DFT results

Compound  Space group  System  measured  Method  Calculated band gap [eV]
RhMoHfTa  P4mm, No. 99  -  -  HSE06  0.00
Ag2MgSiTe4  I-4, No. 82  -  -  HSE06  1.80
MgGeN2  I-42d, No. 122  -1.2% biaxial strain in the (110) plane  MgGeN2 (Pna21): band gap = 4.28 eV (film, optical transmittance)  M06-SX  4.53
FeSi-type AlPd  -  +1.5% shear strain between [110] and [001]  -  HSE06  0.00